Computed values

According to r²SCAN+rVV10, tetragonal actinium platinum silicide AcPtSi (space group P4/nmm) has a net magnetic moment μ of 0.0 Bohr magnetons per atom.

At the DFT (r2SCAN) level, PdP2 (space group Pa-3) shows a crystal density of 5.91 g/cm3 and an E_coh per atom of 4.06 eV per atom. In experiments on PdP2 (monoclinic, C2/c), the density is 5.631 g/cm³ (single crystal, X-ray density, single-crystal X-ray diffraction).

At the HSE06, with the vacuum from r²SCAN+rVV10 level, tetragonal CdBiO2Br(100) (space group I4mm) (against: water) shows an ionization energy (HSE06) of 5.79 eV and an EA (HSE06) of 3.10 eV.

At the DFT (r2SCAN) level, the (110) surface of cubic YOF (space group F-43m) shows an E_surf of 1.1 J/m².

At the DFT-PBE level, the (10-11) surface of BaIr2 (space group P6/mmm) shows a workfunction of 3.5 eV.

At the DFT (r2SCAN) level, Ag2U2O7 (space group Imma) shows a net magnetic moment μ of 0.0 Bohr magnetons per atom.

According to hybrid DFT (HSE06), hexagonal dipotassium hexafluorotitanate (K2TiF6) (space group P6_3mc) has a calculated bandgap energy of 7.2 eV.

According to VASP (HSE06 on PBE+U geometries), Ca-doped Ga31In5N36 has a defect level (VBM = 0) of 0.6945 eV, a log10(cp) of -5.71 cm³/s, a temperature of the DLTS peak of 300 K and a luminescence photon energy of 1.54 eV.

According to DFT (r2SCAN), tetragonal lanthanum nickel antimonide LaNiSb2 (space group P4/nmm) has a net magnetic moment μ of 0.0 Bohr magnetons per atom.

At the DFT-PBE level, tetragonal potassium nickel sulfide KNi2S2 (space group I4/mmm) shows a volume per atom of 18 A^3/atom. In the lab, it shows a volume of 18.44 Å³/atom (diffraction).

According to hybrid DFT (HSE06), cubic copper protactinium selenide Cu3PaSe4 (space group P-43m) has a calculated bandgap energy of 1.3 eV.

According to DFT (r2SCAN), rhombohedral tantalum niobium mercury carbide Ta8Nb2Hg4C5 (space group R-3m) has a crystal density of 13.71 g/cm3, a formation energy ΔEcp relative to the most competing phases of 27 meV atom⁻¹, an E_coh per atom of 6.64 eV per atom and a DOS at EF of 0.33 per eV per atom.

According to DFT (r2SCAN), the (10-11) surface of TlMo6S8 (space group R-3) has an E_surf of 0.4 J/m².

At the VASP (PBEsol, Makov-Payne) level, three-coordinate oxygen vacancy neighboring two scandium impurities in a 4 nm HfO2 film with a 3.35 nm SiO2 underlayer shows an Eb of 1.71 eV, a program/erase window of 2.88 V, a log₁₀(t_ret/s) of 5.18 and a base-10 logarithm of the erase time t_erase in s of -3.70.

According to r²SCAN+rVV10, the (2-1-12) surface of AgTi2TaS6 (space group P-31m) has a workfunction of 5.0 eV.

At the RPBE level, the (210) surface of orthorhombic ScNiSn intermetallic (space group Pnma) shows a RPBE ΔE_ads(*H) of -0.82 eV, a CH3 adsorption energy (RPBE) of 0.19 eV and a RPBE-calculated ΔE_ads(H) − ΔE_ads(CH3) of -1.02 eV.

According to r²SCAN+rVV10, PbMo6Se8 (space group R-3) has a crystal density of 7.40 g/cm3, a formation energy ΔEcp relative to the most competing phases of 8 meV atom⁻¹, an E_coh per atom of 4.66 eV per atom and a DOS at EF of 0.45 per eV per atom. Measurements on Pb0.5Mo3Se4 (alloy, rhombohedral, R-3) find a density of 7.44 g/cm³ (calculated from X-ray cell).

At the DFT (r2SCAN) level, Sr2BiCuO6 (space group C2/m) shows a net magnetic moment μ of 0.0 Bohr magnetons per atom.

According to DFT (r2SCAN), cubic lithium magnesium ruthenium germanide LiMgRuGe (space group F-43m) has a volume per atom of 14 A^3/atom.

At the DFT (r2SCAN) level, Si: the Si(001) surface with 1 Al, 2 O and 1 H added, structure 709ccd shows a relative energy (starting structure = 0) of -0.10 eV.

At the DFT (r2SCAN) level, H at an interstitial site (H_i) in orthorhombic SrPd intermetallic (space group Cmcm) shows a binding energy of a single interstitial H atom of 0.42 eV, a ΔV on adding one H atom of 6.4 Å3 and a change in total cell magnetisation on addition of one hydrogen atom of 0.00 Bohr magnetons.

According to DFT (r2SCAN), tetragonal SrSc4TiRu4 intermetallic (space group P4/nmm) has a volume per atom of 22 A^3/atom.

According to DFT (r2SCAN), chalcopyrite copper thiogallate has an enthalpy of formation of -0.7 eV per atom.

According to DFT-PBE, the (001) surface of tetragonal BaLu2In3 intermetallic (space group I4/mmm) has an E_surf of 0.2 J/m².

According to DFT (r2SCAN), hexagonal titanium iridium gallium hydride Ti3IrGa5H (space group P-6) (NM calculation) has a volume per atom of 14 A^3/atom.

According to RPBE, rhombohedral lithium barium zinc phosphide Li3Ba3Zn2P2(0001) (space group R3m) has a RPBE ΔE_ads(*H) of -0.45 eV, a RPBE ΔE_ads(*N) of -0.52 eV and a RPBE adsorption energy difference E_ads(H) − E_ads(N) of 0.07 eV.

At the vdW-DF-cx level, tetragonal ReO2I2 (space group I4/mmm) shows a crystal density of 6.74 g/cm3 and a DOS at EF of 0.804 per eV per atom.

According to VASP (PBE+U), a complex of two Si atoms in the GaN host has a defect level (VBM = 0) of 1.107 eV, an Eb (hole capture) of 0.576 eV, a log10(cp) of -12.2 cm³/s and a Cn,rad of 1.48 10⁻¹³ cm³/s.

At the DFT-PBE level, the (110) surface of cubic Ca3Pb intermetallic (space group Pm-3m) shows an E_surf of 0.6 J/m².

At the DFT (r2SCAN) level, tetragonal Ca2AsBr (space group I4_1/amd) shows a net magnetic moment μ of 0.0 Bohr magnetons per atom.

At the DFT (r2SCAN) level, monoclinic Ac2As2O7 (space group Pm) shows an enthalpy of formation of -2.6 eV per atom.

According to r²SCAN+rVV10, trigonal AgCd4 intermetallic (space group P-3m1) has an enthalpy of formation of 0.0 eV per atom.